First-principles data

Q: What does GGA-PBEsol give for NiPd$_{2}$Cd$_{4}$ in I4/mmm?
A: The V/N is 16.6 Å3/atom.

Task: estimate the LDA result for Na$_{2}$TeF$_{6}$ in P312.
Answer: V/N 13.9 Å3/atom

Task: estimate the GGA-PBEsol result for LiFeHf$_{2}$O$_{6}$ in R3.
Answer: V/N 11.3 Å3/atom

Task: estimate the HSE06 result for Na$_{2}$TiO$_{3}$ in C2/c.
Answer: V/N 13.3 Å3/atom

Q: What does PET-MAD-S 1.6 (machine-learned potential) give for Ir$_{7}$Rh$_{2}$ in P-31m?
A: The V/N is 14.2 Å3/atom.

In the lab, VSn2 (Fddd) shows a volume of 20.24 Å³/atom (diffraction).
Task: estimate the r²SCAN result for VSn$_{2}$ in P6$_{4}$22 (remark: doubtful).
Answer: V/N 19.7 Å3/atom

Task: estimate the GGA-PBEsol result for Si$_{2}$GeO$_{6}$ in C222.
Answer: V/N 14.7 Å3/atom

Q: What does GGA-PBEsol give for Ca$_{2}$CuS$_{3}$ in C2/m?
A: The V/N is 20.3 Å3/atom.

Task: estimate the GGA-PBEsol result for LaCuAlSi$_{2}$ in I-4m2.
Answer: V/N 17.7 Å3/atom

Task: estimate the GGA-PBEsol result for Ba$_{2}$CuPd$_{5}$O$_{8}$ in P-4m2.
Answer: V/N 12.9 Å3/atom

Task: estimate the MACE-MPA-0 (machine-learned potential) result for Hf2PdNiSi2 in R3m.
Answer: V/N 17.2 Å3/atom

Q: What does HSE06 give for Zn3TeS2 in Cmc21?
A: The V/N is 22.6 Å3/atom.

Task: estimate the GGA-PBEsol result for Co4IrPtPd2Si4 in I-42m.
Answer: V/N 13.4 Å3/atom

Q: What does rVV10 give for HfTaS2Se2 in C2/m?
A: The V/N is 22.9 Å3/atom.

Q: What does PET-OMAD-S (machine-learned potential) give for Nb$_{5}$C$_{2}$ in C2/c?
A: The V/N is 14.5 Å3/atom.

Q: What does GGA-PBEsol give for KAuCl2 in C2/m?
A: The V/N is 37.6 Å3/atom.